## hexagonal ZnTe (zinc telluride) [P6_422], Hg-for-Zn substitution, doped with 3.7% mercury
M06-SX results
remark: doubtful: the k-mesh, or the interpolation on it, may be too coarse
calculated widest gap near the Fermi level: 1.362 eV
calculated gap between filled and empty levels: 1.362 eV
measured: undoped ZnTe (F-43m): band gap 2.26 eV (298 K)

## orthorhombic ordered In0.5Al0.5S [Pnma]
vdW-DF-cx results
calculated widest gap near the Fermi level: 0.973 eV
calculated gap between filled and empty levels: 0.973 eV

## In2B2PAs3 [Cm], neutral As-on-B antisite (site 1 of 2), 32-atom cell
B3LYP results
remark: doubtful
calculated widest gap near the Fermi level: 0.876 eV
calculated gap between filled and empty levels: 0.876 eV

## tetragonal Y2ScAlN4 [I-4]
PBEsol0 results
calculated widest gap near the Fermi level: 3.989 eV
calculated gap between filled and empty levels: 3.989 eV

## rhombohedral Fr4ZnP2 [R-3m], Se-for-P substitution, 1/8 substitution
EV93 results
calculated widest gap near the Fermi level: 0.536 eV
calculated gap between filled and empty levels: 0.000 eV

## monoclinic MgZn3W4O16 [P2]
M08-HX results
calculated widest gap near the Fermi level: 7.734 eV
calculated gap between filled and empty levels: 7.734 eV

## wurtzite aluminum arsenide [P6_3mc]
LDA results
calculated widest gap near the Fermi level: 1.567 eV
calculated gap between filled and empty levels: 1.567 eV
measured: AlAs (phase not stated): band gap 2.2 eV (at 0 or 4 K)

## tetragonal Ag3Ga2AlSe6 [I-4], Hg-for-Ga substitution (site 2 of 3), 1/4 substitution
HSE06 results
calculated widest gap near the Fermi level: 1.432 eV
calculated gap between filled and empty levels: 0.000 eV

## rock-salt lead(II) selenide
HSE06 results
calculated widest gap near the Fermi level: 0.700 eV
calculated gap between filled and empty levels: 0.700 eV
measured: band gap 0.26 eV (295 K, optical absorption edge)

## trigonal GeBi2Sb2Te7 [P-3m1], neutral interstitial Te, 36 atoms/cell
TM results
calculated widest gap near the Fermi level: 0.446 eV
calculated gap between filled and empty levels: 0.446 eV

## Zn3Mo2O9 [P21/m], Cd substituting for Zn (site 3 of 3), 1 in 6
r²SCAN results
calculated widest gap near the Fermi level: 3.251 eV
calculated gap between filled and empty levels: 3.251 eV

## orthorhombic Ga5AlAs2Sb4 [Pmm2], neutral vacancy on the Ga sublattice (site 3 of 5), 24 atoms/cell
WC results
calculated widest gap near the Fermi level: 0.202 eV
calculated gap between filled and empty levels: 0.000 eV

## monoclinic Rb2IrO2F4 [C2/m], N-for-O substitution, 1/8 substitution
r2SCAN+rVV10 results
calculated widest gap near the Fermi level: 0.928 eV
calculated gap between filled and empty levels: 0.289 eV

## tetragonal AgCuAsO4 [I-4], Pb-for-Ag substitution, 1/4 substitution
HISS results
remark: doubtful: it relaxed to a cell whose proportions differ from the given one's by over 8%
calculated widest gap near the Fermi level: 2.650 eV
calculated gap between filled and empty levels: 0.017 eV
net spin moment of the cell: 3 μB
largest spin moment on one atom: 0.822 μB

## rhombohedral Cu3NbSe3Te [R3m]
PBEsol results
calculated widest gap near the Fermi level: 1.128 eV
calculated gap between filled and empty levels: 1.128 eV

## monoclinic Cr2Si2O7 [C2/m], neutral vacancy on the Si sublattice, 33 atoms/cell
r2SCANh results
remark: not the ground state; doubtful
calculated widest gap near the Fermi level: 0.930 eV
calculated gap between filled and empty levels: 0.414 eV
largest spin moment on one atom: 2.563 μB